Relaxed structures from a DFT study of Ag on C's site in Si2CN4 (Aea2)

They can include metastable forms and reference structures, such as a clean host or a free molecule. Learned potentials proposed many of the starting structures, and made any amorphous part.

A periodic cell (AgC11N48Si24, net moment 1 μB), relaxed in DD-RSH-CAM with forces of up to 0.14 eV/Å left:
84
Lattice="10.9346 0 0 5.4673 -6.963 -7.2743 5.4673 6.963 -7.2743" pbc="T T T"
C 16.408 0.01 -14.365
N 19.355 -1.188 -11.948
N 13.884 -1.142 -11.884
C 13.689 0.036 -11.902
C 19.14 -0.015 -11.94
N 13.521 1.215 -11.862
N 18.911 1.152 -11.902
Si 7.673 -4.147 -9.67
Si 13.117 -4.128 -9.705
Si 10.406 -2.796 -9.702
Si 15.872 -2.849 -9.681
Si 11.462 2.844 -9.701
Si 16.961 2.756 -9.712
Si 8.715 4.138 -9.682
Si 14.229 4.131 -9.677
N 10.707 -1.147 -9.501
C 10.943 0.023 -9.515
C 16.413 -0.048 -9.489
N 16.692 1.109 -9.509
N 11.18 1.191 -9.481
N 16.136 -1.203 -9.426
N 11.64 -3.726 -8.928
N 17.117 -3.742 -8.914
N 14.377 -3.274 -8.921
N 8.919 -3.205 -8.931
N 7.499 3.181 -8.92
N 12.95 3.265 -8.923
N 15.692 3.622 -8.935
N 10.222 3.758 -8.925
Si 11.478 -4.135 -7.264
Si 8.761 -2.818 -7.263
Si 14.187 -2.799 -7.272
Si 7.715 2.773 -7.26
Si 13.114 2.824 -7.269
Si 15.908 3.907 -7.26
Si 10.391 4.16 -7.263
Si 5.984 -4.073 -7.212
N 13.717 -1.179 -7.162
N 11.141 -5.778 -7.083
N 8.441 -1.182 -7.052
C 8.324 -0.001 -7.092
C 13.596 0.004 -7.144
N 8.226 1.184 -7.086
N 13.464 1.188 -7.094
N 5.785 5.445 -7.125
N 10.755 5.797 -7.064
N 5.456 -5.552 -6.621
N 12.984 -3.77 -6.507
N 7.521 -3.705 -6.501
N 10.258 -3.203 -6.499
N 15.705 -3.027 -6.512
N 6.176 2.954 -6.497
N 11.624 3.219 -6.501
N 14.379 3.714 -6.503
N 8.888 3.788 -6.502
Si 13.143 -4.164 -4.844
Si 7.659 -4.123 -4.847
Si 4.913 -2.793 -4.824
Si 10.411 -2.815 -4.833
Si 6.013 2.771 -4.805
Si 11.47 2.825 -4.834
Si 14.211 4.128 -4.84
Si 8.736 4.182 -4.838
N 10.782 -1.177 -4.619
C 10.959 0.001 -4.641
N 11.133 1.181 -4.613
N 5.211 -1.163 -4.496
C 5.437 0.002 -4.505
N 5.662 1.17 -4.449
N 11.636 -3.775 -4.089
N 6.171 -3.707 -4.077
N 3.424 -3.227 -4.069
N 8.892 -3.155 -4.076
N 7.507 3.232 -4.083
N 12.978 3.196 -4.072
N 4.787 3.764 -4.096
N 10.235 3.761 -4.08
N 7.836 1.124 -2.35
C 8.198 0.001 -2.252
N 2.893 -1.186 -2.211
C 2.712 -0.008 -2.206
N 2.53 1.17 -2.171
N 8.624 -1.125 -2.062
Ag 9.975 0.068 -0.555

A periodic cell (AgC11N48Si24, net moment 3 μB), relaxed in DD-RSH-CAM:
84
Lattice="10.9346 0 0 5.4673 -6.963 -7.2743 5.4673 6.963 -7.2743" pbc="T T T"
C 16.408 0.006 -14.362
N 19.353 -1.19 -11.95
N 13.884 -1.141 -11.881
C 13.691 0.037 -11.906
C 19.141 -0.017 -11.94
N 13.526 1.217 -11.871
N 18.917 1.152 -11.901
Si 7.672 -4.146 -9.672
Si 13.116 -4.128 -9.709
Si 10.406 -2.798 -9.702
Si 15.87 -2.845 -9.679
Si 11.459 2.841 -9.697
Si 16.959 2.762 -9.706
Si 8.715 4.141 -9.684
Si 14.225 4.126 -9.677
N 10.716 -1.151 -9.503
C 10.942 0.02 -9.516
C 16.409 -0.042 -9.489
N 16.684 1.116 -9.501
N 11.168 1.19 -9.481
N 16.134 -1.199 -9.434
N 11.64 -3.73 -8.931
N 17.116 -3.742 -8.915
N 14.376 -3.279 -8.921
N 8.918 -3.206 -8.933
N 7.499 3.188 -8.92
N 12.95 3.256 -8.923
N 15.695 3.638 -8.932
N 10.221 3.762 -8.925
Si 11.475 -4.138 -7.267
Si 8.763 -2.813 -7.266
Si 14.183 -2.805 -7.273
Si 7.713 2.781 -7.261
Si 13.116 2.82 -7.268
Si 15.908 3.93 -7.255
Si 10.392 4.155 -7.262
Si 5.994 -4.07 -7.213
N 13.722 -1.185 -7.151
N 11.143 -5.783 -7.081
N 8.453 -1.175 -7.056
C 8.326 0.005 -7.093
C 13.594 -0.002 -7.136
N 8.219 1.19 -7.085
N 13.454 1.181 -7.088
N 5.761 5.476 -7.103
N 10.752 5.793 -7.061
N 5.534 -5.578 -6.628
N 12.983 -3.779 -6.508
N 7.527 -3.701 -6.498
N 10.257 -3.204 -6.499
N 15.698 -3.049 -6.511
N 6.174 2.962 -6.5
N 11.627 3.216 -6.499
N 14.379 3.711 -6.502
N 8.887 3.793 -6.501
Si 13.142 -4.165 -4.842
Si 7.661 -4.122 -4.845
Si 4.917 -2.8 -4.825
Si 10.414 -2.816 -4.833
Si 6.01 2.768 -4.809
Si 11.467 2.824 -4.832
Si 14.211 4.125 -4.84
Si 8.734 4.184 -4.837
N 10.778 -1.178 -4.615
C 10.956 0.001 -4.638
N 11.13 1.18 -4.611
N 5.214 -1.169 -4.508
C 5.44 -0.003 -4.514
N 5.666 1.165 -4.454
N 11.636 -3.778 -4.086
N 6.171 -3.713 -4.074
N 3.424 -3.225 -4.072
N 8.898 -3.159 -4.075
N 7.504 3.231 -4.087
N 12.974 3.199 -4.073
N 4.786 3.757 -4.094
N 10.235 3.763 -4.078
C 8.19 -0.004 -2.26
N 7.851 1.128 -2.346
N 2.898 -1.183 -2.209
C 2.712 -0.006 -2.204
N 2.524 1.172 -2.171
N 8.598 -1.134 -2.074
Ag 9.965 0.1 -0.561

A periodic cell (AgC11N48Si24, charge -1, net moment 2 μB), relaxed in DD-RSH-CAM with forces of up to 0.12 eV/Å left:
84
Lattice="10.9346 0 0 5.4673 -6.963 -7.2743 5.4673 6.963 -7.2743" pbc="T T T"
C 16.389 -0.04 -14.369
Ag 11.525 0.06 -14.041
N 19.226 -1.285 -11.962
C 19.095 -0.102 -11.957
N 18.946 1.084 -11.903
N 13.893 -1.148 -11.821
C 13.754 0.049 -11.781
N 13.636 1.229 -11.685
Si 10.445 -2.852 -9.772
Si 13.137 -4.232 -9.721
Si 7.689 -4.108 -9.674
Si 15.841 -2.856 -9.693
N 10.895 -1.225 -9.687
C 10.944 -0.034 -9.651
Si 16.9 2.747 -9.705
Si 11.386 2.802 -9.745
Si 14.137 4.025 -9.738
Si 8.666 4.15 -9.704
N 10.996 1.156 -9.586
C 16.407 -0.061 -9.474
N 16.74 1.08 -9.471
N 16.086 -1.209 -9.426
N 11.64 -3.814 -8.962
N 8.944 -3.137 -8.969
N 12.87 3.141 -8.954
N 15.602 3.563 -8.951
N 17.129 -3.691 -8.898
N 14.365 -3.31 -8.942
N 7.432 3.24 -8.938
N 10.16 3.735 -8.942
N 9.071 -0.891 -7.358
Si 11.471 -4.196 -7.291
Si 14.147 -2.896 -7.293
Si 8.934 -2.568 -7.338
Si 12.977 2.677 -7.309
Si 7.646 2.859 -7.279
Si 15.742 3.884 -7.262
Si 10.346 4.122 -7.276
Si 6.178 -3.682 -7.186
C 13.41 -0.146 -7.17
C 8.59 0.188 -7.223
N 13.174 1.015 -7.173
N 11.076 -5.822 -7.073
N 13.616 -1.316 -7.133
N 8.152 1.276 -7.06
N 10.769 5.744 -7.076
N 5.02 5.397 -6.671
N 12.987 -3.902 -6.524
N 10.303 -3.21 -6.524
N 15.664 -3.072 -6.514
N 7.584 -3.031 -6.47
N 6.121 3.014 -6.536
N 11.521 3.126 -6.503
N 14.253 3.443 -6.512
N 8.826 3.856 -6.51
N 6.615 -5.072 -6.318
Si 7.55 -4.171 -5.015
Si 6.002 2.752 -4.856
Si 14.181 4.045 -4.909
Si 13.108 -4.245 -4.844
Si 10.36 -2.889 -4.83
Si 4.853 -2.802 -4.817
Si 11.427 2.761 -4.822
Si 8.703 4.186 -4.825
N 10.748 -1.244 -4.579
C 10.919 -0.066 -4.604
C 5.42 -0.022 -4.556
N 11.095 1.117 -4.584
N 5.092 -1.164 -4.529
N 5.738 1.122 -4.525
N 11.596 -3.856 -4.101
N 6.115 -3.698 -4.094
N 8.847 -3.251 -4.126
N 3.36 -3.248 -4.085
N 7.489 3.192 -4.096
N 12.936 3.156 -4.075
N 4.735 3.646 -4.12
N 10.207 3.726 -4.08
N 7.999 1.086 -2.253
N 8.382 -1.271 -2.193
N 2.893 -1.154 -2.235
C 8.191 -0.097 -2.243
C 2.729 0.027 -2.217
N 2.567 1.209 -2.156

A periodic cell (AgC11N48Si24, charge +1, net moment 4 μB), relaxed in DD-RSH-CAM with forces of up to 0.19 eV/Å left:
84
Lattice="10.9346 0 0 5.4673 -6.963 -7.2743 5.4673 6.963 -7.2743" pbc="T T T"
Ag 20.169 -0.09 -14.381
C 16.435 -0.008 -14.359
N 19.36 -1.181 -12.016
N 13.479 1.2 -11.953
N 13.9 -1.145 -11.888
C 13.687 0.026 -11.941
C 19.138 -0.007 -11.911
N 18.942 1.166 -11.849
Si 7.691 -4.142 -9.689
Si 13.159 -4.132 -9.714
Si 10.438 -2.817 -9.709
Si 15.872 -2.802 -9.712
Si 11.465 2.82 -9.705
Si 16.971 2.785 -9.707
Si 14.221 4.125 -9.679
Si 8.736 4.157 -9.682
N 10.752 -1.174 -9.511
N 16.13 -1.164 -9.46
C 10.954 0.002 -9.518
C 16.407 -0.008 -9.496
N 16.684 1.147 -9.489
N 11.15 1.177 -9.49
N 11.67 -3.756 -8.938
N 17.139 -3.675 -8.937
N 14.401 -3.251 -8.922
N 8.945 -3.222 -8.943
N 7.512 3.208 -8.928
N 12.963 3.222 -8.938
N 15.707 3.665 -8.936
N 10.241 3.76 -8.938
Si 11.501 -4.155 -7.271
Si 6.037 -3.923 -7.27
Si 8.796 -2.819 -7.28
Si 14.194 -2.796 -7.274
Si 7.73 2.772 -7.276
Si 13.108 2.799 -7.279
Si 15.906 3.899 -7.26
Si 10.403 4.149 -7.273
N 11.203 -5.802 -7.074
N 5.356 -5.542 -7.082
N 8.46 -1.19 -7.064
N 13.744 -1.191 -7.105
C 8.33 -0.009 -7.104
C 13.598 -0.011 -7.109
N 8.213 1.174 -7.103
N 13.441 1.168 -7.075
N 10.767 5.783 -7.055
N 5.582 5.521 -6.928
N 13.017 -3.802 -6.51
N 7.535 -3.712 -6.509
N 10.276 -3.222 -6.503
N 15.719 -3.053 -6.502
N 6.195 2.981 -6.507
N 11.632 3.212 -6.508
N 14.376 3.7 -6.514
N 8.898 3.785 -6.517
Si 8.748 4.178 -4.856
Si 7.682 -4.12 -4.842
Si 13.149 -4.142 -4.832
Si 4.935 -2.78 -4.809
Si 10.425 -2.809 -4.84
Si 6.037 2.774 -4.812
Si 11.472 2.819 -4.844
Si 14.219 4.109 -4.848
N 10.77 -1.174 -4.624
C 10.953 0.005 -4.642
N 11.133 1.182 -4.614
N 5.27 -1.166 -4.504
C 5.484 0.003 -4.509
N 5.702 1.171 -4.451
N 6.169 -3.754 -4.099
N 11.648 -3.763 -4.087
N 3.436 -3.203 -4.077
N 8.91 -3.171 -4.079
N 7.523 3.238 -4.089
N 12.984 3.195 -4.084
N 4.796 3.754 -4.107
N 10.247 3.773 -4.094
C 8.24 -0.008 -2.251
N 7.995 1.149 -2.336
N 2.917 -1.168 -2.198
C 2.702 0.003 -2.194
N 2.478 1.175 -2.149
N 8.522 -1.166 -2.047

A periodic cell (AgC11N48Si24, charge -1, net moment 2 μB), relaxed in DD-RSH-CAM with forces of up to 0.14 eV/Å left:
84
Lattice="10.9346 0 0 5.4673 -6.963 -7.2743 5.4673 6.963 -7.2743" pbc="T T T"
C 16.414 0.039 -14.369
Ag 21.284 -0.067 -14.032
C 13.708 0.105 -11.958
N 13.578 1.287 -11.968
N 13.856 -1.081 -11.899
C 19.051 -0.048 -11.782
N 18.91 1.147 -11.825
N 19.171 -1.227 -11.683
Si 11.423 2.853 -9.772
Si 13.201 -4.149 -9.707
Si 7.732 -4.026 -9.736
Si 10.484 -2.803 -9.747
Si 15.903 -2.747 -9.704
C 10.925 0.033 -9.652
N 10.973 1.224 -9.689
Si 16.962 2.856 -9.691
Si 14.176 4.108 -9.674
Si 8.733 4.231 -9.723
N 10.874 -1.157 -9.587
N 16.07 -1.081 -9.467
C 16.4 0.06 -9.472
N 16.718 1.208 -9.426
N 17.201 -3.564 -8.951
N 9 -3.139 -8.954
N 12.924 3.133 -8.969
N 10.229 3.816 -8.96
N 11.709 -3.734 -8.94
N 14.434 -3.238 -8.94
N 7.505 3.312 -8.942
N 15.672 3.693 -8.9
N 12.794 0.888 -7.363
Si 11.523 -4.123 -7.274
Si 6.128 -3.884 -7.262
Si 14.226 -2.858 -7.279
Si 8.892 -2.674 -7.309
Si 12.936 2.565 -7.337
Si 7.719 2.899 -7.292
Si 10.4 4.195 -7.289
N 8.696 -1.012 -7.172
C 13.281 -0.188 -7.223
C 8.455 0.149 -7.169
Si 15.69 3.681 -7.187
N 11.094 -5.744 -7.075
N 13.725 -1.274 -7.055
N 8.244 1.317 -7.13
N 10.799 5.821 -7.074
N 5.922 -5.4 -6.666
N 13.045 -3.856 -6.513
N 7.616 -3.44 -6.513
N 10.348 -3.125 -6.506
N 15.749 -3.016 -6.535
N 14.285 3.03 -6.467
N 6.205 3.077 -6.512
N 11.567 3.207 -6.523
N 8.881 3.905 -6.526
N 15.252 5.07 -6.317
Si 14.316 4.17 -5.014
Si 7.69 -4.041 -4.91
Si 4.932 -2.752 -4.856
Si 13.164 -4.186 -4.827
Si 10.444 -2.763 -4.824
Si 6.082 2.802 -4.816
Si 11.509 2.886 -4.83
Si 8.764 4.248 -4.845
N 10.775 -1.119 -4.582
C 5.513 0.022 -4.561
C 10.95 0.064 -4.602
N 11.12 1.242 -4.576
N 5.19 -1.121 -4.532
N 5.844 1.162 -4.532
N 11.662 -3.728 -4.078
N 6.2 -3.645 -4.121
N 3.445 -3.195 -4.097
N 8.936 -3.156 -4.075
N 13.021 3.249 -4.124
N 7.577 3.251 -4.089
N 4.818 3.697 -4.095
N 10.274 3.856 -4.1
N 2.939 -1.086 -2.254
N 8.363 -1.208 -2.154
C 8.203 -0.026 -2.217
C 2.747 0.096 -2.244
N 8.039 1.156 -2.237
N 2.556 1.27 -2.193
